DFT results

When Ba1 H6 Ir1 K1 in F4̄3m is calculated with r²SCAN shifted to the HSE06 gap, the direct absorption onset at α = 10 μm⁻¹ is 5.31 eV, the α_dir(589 nm) is 0.00 per μm and the ideal solar cell efficiency for a 0.5 μm thick absorber with direct absorption only is 0.0 %.
We ran r²SCAN on Ti2Ru3Sn in P4/mmm and found that its L* is 79, its CIELAB a* (+ red, − green) is 2, its CIE 1976 b* coordinate is -4 and its C*ab is 4.
We ran r²SCAN on Ir2 K3 Na1 O9 in P6₃/mmc and found that its magnitude of the spin contribution to the iridium magnetic moment in the presence of SOC is 0.56 Bohr magnetons.
We ran r²SCAN on Rb2YOsO6 in Fm-3m and found that its Im ε_inter at ħω = 0.5 eV is 17, its Im ε_inter at ħω = 0.75 eV is 2.1, its Im ε_inter at ħω = 1 eV is 0.21, its Im ε_inter at ħω = 1.25 eV is 0.02, its Im ε_inter at ħω = 1.5 eV is 0.01 and its Im ε_inter at ħω = 2 eV is 0.36.
We ran r²SCAN on Ca1 Pd2 Pt3 in P6/mmm and found that its product of resistivity and electron mean free path along the least favourable axis is 14.8 ×10⁻¹⁶ Ω m².
When Bi1 Mg4 Ni1 in Immm is calculated with r²SCAN, the product of resistivity and electron mean free path along the least favourable axis is 26.4 ×10⁻¹⁶ Ω m².
When Al3 Ga1 Mg1 in P2₁/m is calculated with r²SCAN, the product of resistivity and electron mean free path along the least favourable axis is 14.1 ×10⁻¹⁶ Ω m².
We ran r²SCAN on Co1 Fe6 Mn1 in R3̄m and found that its modulus of rigidity is 90.9 GPa, its modulus of elasticity in tension is 231 GPa, its Poisson's ratio σ is 0.27, its mass per unit volume is 7.78 g/cm³, its hydrostatic bulk modulus is 166 GPa and its universal anisotropy factor AU is 1.2.
When Mg1 Yb1 in Pm3̄m is calculated with r²SCAN, the unscreened Drude ħω_p is 4.33 eV, the lowest volume plasmon energy Ep is 10.89 eV, the plasmonic quality factor −ε1/ε2 at 633 nm is 0.77, the percentage of solar radiation absorbed by an opaque slab is 32 %, the T_lum (film thickness 10 nm) is 38 % and the average interband dielectric loss factor ε″ over the 800–2500 nm band is 35.
When Ba1 Ca1 P2 Zn1 in Cmc2₁ is calculated with GW (G₀W₀@r²SCAN), the calculated band gap is 1.43 eV.
We ran r²SCAN shifted to the HSE06 gap on ZrSn(PO4)2 in C2/m and found that its refractive index in the long-wavelength limit is 1.84, its clamped-ion dielectric permittivity ε(∞) is 3.38, its n(589 nm) is 1.88, its birefringence Δn at long wavelengths is 0.080, its refractive-index anisotropy at 589 nm is 0.087 and its νd is 32.
We ran r²SCAN+U on In1 Li1 Mo3 O8 in P3m1 and found that its me* (DOS) is 8.3 m_0, its Nc at room temperature is 6e+20 cm⁻³, its energy separation between the two lowest conduction bands is 0.23 eV, its hole effective mass is 4.6 m_0, its hole density-of-states effective mass is 12 m_0 and its NV (300 K) is 1e+21 cm⁻³.
We ran r²SCAN on SrPd9Sb2 in I41/amd and found that its mean Bader atomic volume of strontium is 18.8 Å^3, its mean Bader atomic volume of palladium is 18.0 Å^3 and its mean Bader atomic volume of antimony is 17.4 Å^3.
When P4O7Se in P-1 is calculated with r²SCAN+rVV10 shifted to the HSE06 gap, the index of refraction at 42° to the a-axis for a wavelength of 589 nm is 1.74, the 589 nm refractive index along an indicatrix axis inclined at 31° to b is 1.82 and the principal index of refraction at λ = 589 nm with vibration direction 23° from c is 2.00.
When CuInTiS4 in Imma is calculated with r²SCAN, the L* is 57, the CIELAB a* (+ red, − green) is 10, the CIE 1976 b* coordinate is -3 and the C*ab is 10.
When Er2(SO4)3 in Pbcn is calculated with r²SCAN, the cell volume per atom is 15.8 Å3/atom. Experiment gives it a volume of 16.20 Å³/atom (diffraction).
We ran r²SCAN on As2 Ce2 O2 V1 Zn1 in P4̄m2 and found that its electron occupation of the 3d subshell per zinc atom is 10, its zinc 3d band centre (filled states only, Fermi level at zero) is -8.14 eV, its electron occupation of the 4s subshell per arsenic atom is 1.6, its arsenic 4s band centre (filled states only, Fermi level at zero) is -11.70 eV, its electron occupation of the 4p subshell per arsenic atom is 4.1 and its arsenic 4p band centre (filled states only, Fermi level at zero) is -3.47 eV.
We ran r²SCAN+rVV10 on Ce7CoBr12 in P1 and found that its cell volume per atom is 33.4 Å3/atom.
We ran r²SCAN on LaPdGe2 in Cmcm and found that its electron occupation of the 4s subshell per germanium atom is 1.4, its germanium 4s band centre (filled states only, Fermi level at zero) is -8.66 eV, its electron occupation of the 4p subshell per germanium atom is 2.7 and its germanium 4p band centre (filled states only, Fermi level at zero) is -2.97 eV.
When Mg1 Sb1 in Pnma is calculated with r²SCAN+rVV10, the average Bader charge of Mg is 1.57 e and the average Bader charge of Sb is -1.57 e.
We ran r²SCAN on Ru-99 Moessbauer spectrometry of Ru4 Sn1 Zr3 in R3̄m and found that its average Mössbauer isomer shift (IS) referenced to ruthenium metal is -0.30 mm/s.
We ran r²SCAN on Ba8 In6 O17 in C2/m and found that its cell volume per atom is 17.7 Å3/atom.
We ran r²SCAN+U on Cr2 O8 Rb1 Sn1 in C2/m and found that its orbital-resolved DOS at EF for Cr 3d (eV⁻¹ per Cr atom) is 0.73, its orbital-resolved DOS at EF for Sn 5s (eV⁻¹ per Sn atom) is 0.015, its orbital-resolved DOS at EF for Sn 5p (eV⁻¹ per Sn atom) is 0.035 and its orbital-resolved DOS at EF for O 2p (eV⁻¹ per O atom) is 0.15.
We ran r²SCAN on Mg3 Ni1 Y4 in P4/mmm and found that its electric field gradient (EFG) Vzz at nickel nuclei is -0.57 ×10²¹ V/m², its asymmetry parameter η of the Ni EFG tensor is 0.00, its magnitude of the Ni quadrupole coupling constant is 2.23 MHz and its highest Ni NQR frequency is 1.11 MHz.